Computed values

titanium iridium phosphide TiIr5P [P4/mmm, tetragonal], using the TiPt5P cell parameters | r²SCAN (remark: without LO-TO splitting) | highest Γ-point phonon frequency: 292 cm^-1
tantalum palladium sulfide TaPdS2 [P-6m2, hexagonal] | PET-OMat-S (machine-learned potential) (remark: without LO-TO splitting) | highest Γ-point phonon frequency: 433 cm^-1
Ti-Ta-Mo compound TiTaMo2 [F-43m, cubic] | r²SCAN (remark: without LO-TO splitting) | highest Γ-point phonon frequency: 267 cm^-1
SrCuAgGeS3Se [P1, triclinic], at a pressure of 4 GPa | GGA-PBEsol (remark: without LO-TO splitting) | highest Γ-point phonon frequency: 404 cm^-1
Pb4CdSTe4 [R-3m, rhombohedral], uniaxial strain ∥ [1-100]: +2% | HSE06 (remark: without LO-TO splitting) | highest Γ-point phonon frequency: 190 cm^-1
niobium ruthenium arsenide NbRuAs [F-43m, cubic] | PET-OMAD-S (machine-learned potential) (remark: without LO-TO splitting) | highest Γ-point phonon frequency: 231 cm^-1
Mo2SSe3 [P-3m1, trigonal], using the Ti2SSe3 cell parameters | r2SCAN+rVV10 (remark: without LO-TO splitting) | highest Γ-point phonon frequency: 336 cm^-1
Sr2Ag2AsPO8 [Amm2], +1% uniaxial strain along [010] | r²SCAN (remark: without LO-TO splitting) | highest Γ-point phonon frequency: 1014 cm^-1
silver gallium telluride AgGa5Te8 [P-42m, tetragonal] | GGA-PBEsol (remark: without LO-TO splitting) | highest Γ-point phonon frequency: 232 cm^-1
Pb4SnS4Se [R3m, rhombohedral] | SevenNet-l3i5 (machine-learned potential) (remark: without LO-TO splitting) | highest Γ-point phonon frequency: 227 cm^-1
Sr2GeO4 [I4/mmm], +2% biaxial strain in the (001) plane | r2SCAN+D3(BJ)-ATM (remark: without LO-TO splitting) | highest Γ-point phonon frequency: 592 cm^-1
TiO2(B) [C2/m], +1.5% shear strain between [001] and [010] | r²SCAN (remark: without LO-TO splitting) | highest Γ-point phonon frequency: 851 cm^-1; vs observed: TiO2 (C2/m): highest zone-centre phonon 857 cm⁻¹ (nanostructure, Raman spectroscopy)